Simulation summary

crystal, symmetry, system, theory, remark, static k value, observed
SnGe2SiO8, P2/m, +0.5% biaxial strain in the (001) plane, PBEsol, -, 13.3, -
ordered LiCl0.5I0.5, #166, -, LDA, -, 15.4, -
Be2PI, #156, at the lattice parameters of Be2AsI, PBE+D3(BJ), -, 9.0, -
diindium pentatelluride, #87, -, PBEsol, doubtful, 24.6, -
zincblende cadmium sulfide, #216, "(110) biaxial strain, ε = -0.75%", PBEsol, doubtful, 9.8, "unstrained CdS (P63mc): static permittivity 9.02 (300 K, for shear acoustic mode)"
potassium aluminum molybdate, #164, at 6 GPa, PBEsol, -, 6.7, -
CaZn2P2, #164, "(0001) biaxial strain, ε = +2%", PBEsol, doubtful, 19.8, -
Sc2InGaO6, #164, "under uniaxial strain of +1.5% in the [0001] direction, other dimensions fixed", PBE, -, 36.7, -
MgZn2O3, #164, "(0001) biaxial strain, ε = +1.5%", PBEsol, -, 21.1, -
perovskite KZnF3, Pm-3m, -1% uniaxial strain along [001], PBEsol, -, 9.5, unstrained KZnF3 (Pm-3m): static permittivity 8.85
Mg5ZnO6, Cmmm, -0.5% biaxial strain in the (001) plane, PBEsol, -, 11.5, -
α-cesium perrhenate, -, -, PBEsol, -, 6.6, -
Al3P2As, #156, "(0001) biaxial strain, ε = -2.4%", PBEsol, -, 10.7, -
zincblende silicon carbide, -, "under uniaxial strain of +3% in the [110] direction, other dimensions fixed", PBE, -, 10.5, "unstrained SiC (3C, F-43m): static permittivity 9.7 (300 K)"
SnS2, I-42d, -1.2% biaxial strain in the (001) plane, PBE, -, 9.0, "unstrained SnS2 (P-3m1): static permittivity 17.8 (in the basal plane, infrared reflectivity)"
thorium titanate, #15, -, r2SCAN, -, 34.0, -
berlinite (aluminum phosphate), #154, -, PBEsol, -, 4.6, "static permittivity 4.73 (berlinite, single crystal, in the basal plane, unclamped)"
2H beta-gallium selenide, -, "(0001) biaxial strain, ε = -1%", PBE+D3(BJ), doubtful, 10.0, "unstrained GaSe (hexagonal, P63/mmc): static permittivity 10.6 (in the basal plane)"
defect chalcopyrite cadmium aluminum selenide, #82, "under biaxial strain of +2.4% in the (001) plane, other dimensions fixed", PBEsol, -, 9.4, -
tungsten disulfide, #194, "under biaxial strain of +3% in the (0001) plane, other dimensions fixed", PBE+D3(BJ), -, 11.9, -
calcite-type ScBO3, R-3c, -, PBE, -, 15.1, -
Hf2N2O, #36, -, PBE, -, 7.1, -
GeC5, P3m1, "+2.4% biaxial strain in the (0001) plane, other dimensions held", PBEsol, -, 8.4, -
sylvite (potassium chloride), -, -, LDA, -, 4.7, static permittivity 4.84 (tabulated)
orthorhombic tridymite (silica), #20, -, PBEsol, -, 4.0, SiO2 (phase not stated): static permittivity 3.9
SrMgGe, #216, -, PBEsol, doubtful, 18.5, -
ordered Mg0.5Zn0.5O, #156, "(10-10) biaxial strain, ε = +1%", PBE, -, 8.0, -
zincite (zinc oxide), -, -, LDA, doubtful, 9.8, static permittivity 8.5 (300 K)
BNbO4, #141, -, r2SCAN+D3(BJ), -, 16.5, -
Cs2FI, #166, at 3 GPa, PBE, -, 6.4, -
ordered Hf0.5Zr0.5O2, #65, "(001) biaxial strain, ε = +1%", PBE, -, 36.2, "Hf0.5Zr0.5O2 (alloy, Pca21): static permittivity 36 (10 nm film, 1 kHz, zero bias, oxygen-rich (10 s ozone dose), ferroelectric, small-signal capacitance)"
ordered CsBr0.5I0.5, #123, -, PBE, -, 9.6, -